tetragonal LaAl<sub>6</sub> in P4/nbm; MACE-MPA-0 (machine-learned potential); ΔE<sub>f</sub>: -0.2 eV per atom
tetragonal La<sub>3</sub>In<sub>4</sub>Cl in I4/mcm; r2SCAN+rVV10 (remark: doubtful: it includes the strain energy of another functional's geometry); ΔE<sub>f</sub>: -1.1 eV per atom
trigonal Al<sub>3</sub>NP<sub>2</sub> in P3m1; r²SCAN; ΔE<sub>f</sub>: -0.7 eV per atom
wurtzite GaN in P63mc; r²SCAN; ΔE<sub>f</sub>: -0.6 eV per atom [measured: formation enthalpy -130 kJ/mol (a quantity whose measured values have been debated)]
monoclinic ZrVSi<sub>2</sub> in P2<sub>1</sub>/m; GGA-PBEsol; ΔE<sub>f</sub>: -0.7 eV per atom
tetragonal CdZn<sub>3</sub>S<sub>4</sub> in P4mm; SevenNet-l3i5 (machine-learned potential) (remark: doubtful: it includes the strain energy of another functional's geometry); ΔE<sub>f</sub>: -0.3 eV per atom
trigonal Sb<sub>4</sub>NCl in P3m1; SevenNet-0 (machine-learned potential) (remark: doubtful: it includes the strain energy of another functional's geometry); ΔE<sub>f</sub>: 0.2 eV per atom
rhombohedral Sc<sub>2</sub>YAlO<sub>6</sub> in R3; r²SCAN (remark: doubtful: it includes the strain energy of another functional's geometry); ΔE<sub>f</sub>: -3.7 eV per atom
orthorhombic InGa<sub>2</sub>P<sub>3</sub> in Imm2; PET-MAD-S 1.6 (machine-learned potential); ΔE<sub>f</sub>: -0.5 eV per atom
orthorhombic SiTiN in Pmn2<sub>1</sub>; LAK (remark: doubtful: it includes the strain energy of another functional's geometry); ΔE<sub>f</sub>: -0.4 eV per atom
HgCdSTe in P3m1; GGA-PBEsol; ΔE<sub>f</sub>: -0.3 eV per atom
trigonal Re<sub>4</sub>Se<sub>3</sub>Te<sub>5</sub> in P3m1; DFT-LDA (remark: doubtful: it includes the strain energy of another functional's geometry); ΔE<sub>f</sub>: 0.2 eV per atom
trigonal CsKBr<sub>2</sub> in P-3m1; r²SCAN; ΔE<sub>f</sub>: -2.1 eV per atom
trigonal SnCSi in P3m1; PET-MAD-S 1.6 (machine-learned potential); ΔE<sub>f</sub>: 0.5 eV per atom
CaHfAsBr in Pmm2; GGA-PBEsol; ΔE<sub>f</sub>: -0.8 eV per atom
ScAlO3 in R3m; DFT-LDA (remark: doubtful: it includes the strain energy of another functional's geometry); ΔE<sub>f</sub>: -3.3 eV per atom
HfNbO₄ in I4₁md, no. 109; optB86b-vdW (remark: doubtful: it includes the strain energy of another functional's geometry); ΔE<sub>f</sub>: -3.2 eV per atom
trigonal Nb<sub>2</sub>Mo<sub>2</sub>SSe<sub>7</sub> in P3m1; PBE+D3(BJ); ΔE<sub>f</sub>: -0.8 eV per atom
orthorhombic RuV<sub>2</sub>WO<sub>10</sub> in Pmn2<sub>1</sub>; GGA-PBEsol (remark: doubtful: it includes the strain energy of another functional's geometry); ΔE<sub>f</sub>: -1.9 eV per atom
hexagonal TiS (titanium monosulfide) in P6<sub>3</sub>mc; GGA-PBE (remark: doubtful: it includes the strain energy of another functional's geometry); ΔE<sub>f</sub>: -1.0 eV per atom [measured: TiS (P63/mmc): formation enthalpy -63.4 kcal/mol (298 K)]
rhombohedral Ga<sub>2</sub>TeS in R-3m; r²SCAN; ΔE<sub>f</sub>: -0.3 eV per atom
hexagonal NbN (niobium nitride) in P6<sub>3</sub>mc; GGA-PBE (remark: doubtful: it includes the strain energy of another functional's geometry); ΔE<sub>f</sub>: -0.8 eV per atom [measured: NbN (phase not stated): formation enthalpy -235.1 kJ/mol, or -1.218 eV/atom (298 K)]
triclinic Ga<sub>2</sub>Ge<sub>4</sub>O<sub>11</sub> in P-1; r2SCAN+D3(BJ); ΔE<sub>f</sub>: -1.9 eV per atom
cubic Ge<sub>4</sub>SeS<sub>3</sub> in Pm-3m; PET-OMat-S (machine-learned potential); ΔE<sub>f</sub>: -0.2 eV per atom
tetragonal perovskite strontium hafnate; SevenNet-0 (machine-learned potential); ΔE<sub>f</sub>: -3.4 eV per atom [measured: SrHfO3 (Pnma): formation enthalpy -1784 kJ/mol, or -3.697 eV/atom (298 K, Kubaschewski's thermochemical tables)]
KTiH3 in Pm-3m; GGA-PBE (remark: not the ground state); ΔE<sub>f</sub>: -0.1 eV per atom
monoclinic CdHgCl<sub>4</sub> in C2/m; PBE+D3(BJ); ΔE<sub>f</sub>: -0.9 eV per atom
orthorhombic Hf<sub>2</sub>ZrTiSi<sub>4</sub> in Pmm2; LAK (remark: doubtful: it includes the strain energy of another functional's geometry); ΔE<sub>f</sub>: -0.4 eV per atom
rhombohedral Bi<sub>2</sub>O<sub>3</sub> (bismuth(III) oxide) in R-3c; GGA-PBE; ΔE<sub>f</sub>: -1.2 eV per atom [measured: Bi2O3 (P21/c): formation enthalpy -577 kJ/mol (298 K)]
rhombohedral TaNbCN in R3m; r²SCAN (remark: doubtful: it includes the strain energy of another functional's geometry); ΔE<sub>f</sub>: -1.0 eV per atom
tetragonal NaLaZr<sub>2</sub>O<sub>6</sub> in P4/mmm; GGA-PBEsol; ΔE<sub>f</sub>: -3.2 eV per atom
cubic Mn<sub>3</sub>ZnN in Pm-3m; GGA-PBE (remark: not the ground state); ΔE<sub>f</sub>: -0.2 eV per atom